LuSH (space group P4/nmm, tetragonal) by r²SCAN+D3(BJ) => calculated largest spacing between adjacent energy levels near the Fermi level 0.640 eV, calculated occupied-unoccupied gap 0.640 eV
BiSbSeTe2, neutral Te vacancy (next to 3 Sb) in a sheet, 35 atoms per supercell by hybrid DFT (HSE06) => calculated largest spacing between adjacent energy levels near the Fermi level 0.708 eV, calculated occupied-unoccupied gap 0.708 eV
GaBP2 (space group Pmc2_1, orthorhombic) by DFT (PBEsol) => E_f -0.26 eV/atom
BiSbSe2Te (space group R3m, rhombohedral) by rVV10 => calculated largest spacing between adjacent energy levels near the Fermi level 0.308 eV, calculated occupied-unoccupied gap 0.308 eV [experiment: BiSbSe2Te (tetradymite solid solution, R-3m): band gap 0.3 eV (77 K, scanning tunneling spectroscopy)]
Hf2ZrC3 (space group Immm), (001) surface, 9.8 Å film by DFT (PBE) (remark: doubtful: it includes the strain energy of another functional's geometry) => specific surface energy 3.67 J/m²
HfTiS2Se2 (space group P-3m1, trigonal), substitutional Ta impurity at the Hf site, substitution level 1/4 by DFT (PBE) (remark: doubtful) => density of states within about 0.4 eV of the Fermi energy 0.296 states/eV per atom
AlPO4 (space group I-4), (100) surface, 10.1 Å film by PBE+D3(BJ) => ionization potential 8.40 eV
WSSe (space group P-3m1, trigonal), isolated sheet, 4-layer stack by optB88-vdW => calculated band gap 0.85 eV [experiment: WSSe (P3m1): optical gap 1.89 eV (film, 1 layer, 4 K, reflectance contrast and photoluminescence)]
AlAs by DFT (PBEsol) => a-axis lattice constant 5.685 Å, density ρ 3.684 g/cm^3, mean nearest-neighbour (NN) spacing 2.462 Å, mean interatomic distance between aluminum and its 4 nearest neighbouring atoms 2.462 Å [experiment: a = 5.656 Å (zinc blende), density 3.7 g/cm³]
VNbSe4 (space group P2/m, monoclinic), isolated sheet, thickness 1 layer by MACE-MPA-0 (machine-learned potential) (remark: doubtful: it includes the strain energy of another functional's geometry) => E_f -0.73 eV/atom
NiAs-type CrSb (space group P63/mmc), (11-20) surface, 8.0 Å film by DFT (PBEsol) => workfunction 4.65 eV
orthorhombic Sb2Se3, isolated sheet, 2-layer stack by r²SCAN+D3(BJ) => ionization potential 5.22 eV [experiment: Sb2Se3 (orthorhombic, Pbnm setting, Pnma): ionisation energy 5.13 eV ((100) face, XPS valence band edge and secondary electron cut-off)]
Ga2Al2Sb3As (space group R3m) by PET-MAD-S 1.6 (machine-learned potential) => V/N 27.5 Å³/atom
t-ZrO2, (100) facet, 10.9-Å-thick slab by DFT (PBE) (remark: doubtful: the cells may differ in a second way, such as a distortion that only some of them made, so their differences needn't come from the stated change) => electron affinity 2.35 eV [experiment: ZrO2 (phase not stated): electron affinity 2.5 eV]
HfZrTiN3 (space group Imm2, orthorhombic), neutral N vacancy (site 3 of 3), 30 atoms per supercell by SCAN => density of states within about 0.4 eV of the Fermi energy 0.375 states/eV per atom
In3Se2S (space group Cm) by PET-MAD-S 1.6+D3(BJ) (machine-learned potential) (remark: without LO-TO splitting) => maximum zone-center phonon frequency (no LO-TO splitting) 299 cm⁻¹
WO3 (space group Im-3, cubic), substitutional Ta impurity at the W site, substitution level 1/8 by DFT (PBE) => a-axis lattice constant 7.698 Å, average distance from the dopant site to its 6 nearest neighbors 1.969 Å, ΔV_atom/V_atom 1.203 %
Cd2Be2S3Te (space group P3m1, trigonal), neutral Cd-on-Be antisite (site 1 of 2), 32 atoms per supercell by AM05 => calculated occupied-unoccupied gap 0.000 eV
SnPtS4 (space group P2/m, monoclinic), isolated sheet, thickness 1 layer by PBE+D3(BJ) => ionization potential 6.09 eV
Si6Sn3GeC2 (space group P3, trigonal) by PET-MAD-S 1.6 (machine-learned potential) => bulk elastic modulus 93 GPa
beta-Ga2O3, (100) facet, 17.9-Å-thick slab by DFT (LDA) => calculated band gap 2.17 eV [experiment: bulk Ga2O3 (β, C2/m): optical gap 4.7 eV (single crystal, (100) face, UV transmission)]
Hg2SeS (space group P-4m2) by Stillinger-Weber (force field) => mixing energy relative to HgS and HgSe in the F-43m structure 3.658 meV atom⁻¹
MgPbO2 (space group P4mm, tetragonal) by DFT (LDA) (remark: doubtful: it relaxed to a cell whose proportions differ from the given one's by over 8%) => largest normal-mode wavenumber at the simulation cell's Brillouin-zone center 573.8 cm⁻¹
zinc blende SiGe by DFT (PBEsol) => density ρ 3.897 g/cm^3, mean nearest-neighbour (NN) spacing 2.407 Å, mean interatomic distance between germanium and its 4 nearest neighbouring atoms 2.407 Å, mean interatomic distance between silicon and its 4 nearest neighbouring atoms 2.407 Å
rutile GeO2 (space group P4_2/mnm, tetragonal), (001) facet, 4.3-Å-thick slab by revTPSS => electron affinity 6.00 eV
1T-PtSe2 (space group P-3m1, trigonal), isolated sheet, thickness 1 layer by r²SCAN+SOC => calculated band gap 1.40 eV [experiment: PtSe2 (P-3m1): band gap 1.1 eV (film, 2 layers, 77 K, scanning tunnelling spectroscopy)]
Cs2PbGeI6 (space group Pmc2_1, orthorhombic) by DFT (PBE) => calculated band gap 2.17 eV
SnPb2S3 (space group I4/mmm, tetragonal), (110) facet, 8.9-Å-thick slab by DFT (PBE) => calculated Eg^dir 0.738 eV
zinc blende BP by hybrid DFT (HSE06) => calculated largest spacing between adjacent energy levels near the Fermi level 2.044 eV, calculated occupied-unoccupied gap 2.044 eV [experiment: band gap 2.0 eV (zinc blende)]
Ge2SSe (space group P21/m), sheet, 3 layers by rev-vdW-DF2 => electron affinity 3.78 eV
PdSn (space group Pnma), (001) surface, 6.3 Å film by DFT (PBEsol) => mean nearest-neighbour (NN) spacing 2.648 Å, film thickness (nucleus to nucleus) 4.917 Å, shortest interatomic distance 2.626 Å
MgZnSe2 (space group R3m) by DFT (PBEsol) => directionally averaged hole effective mass (harmonic mean) 0.302 m_0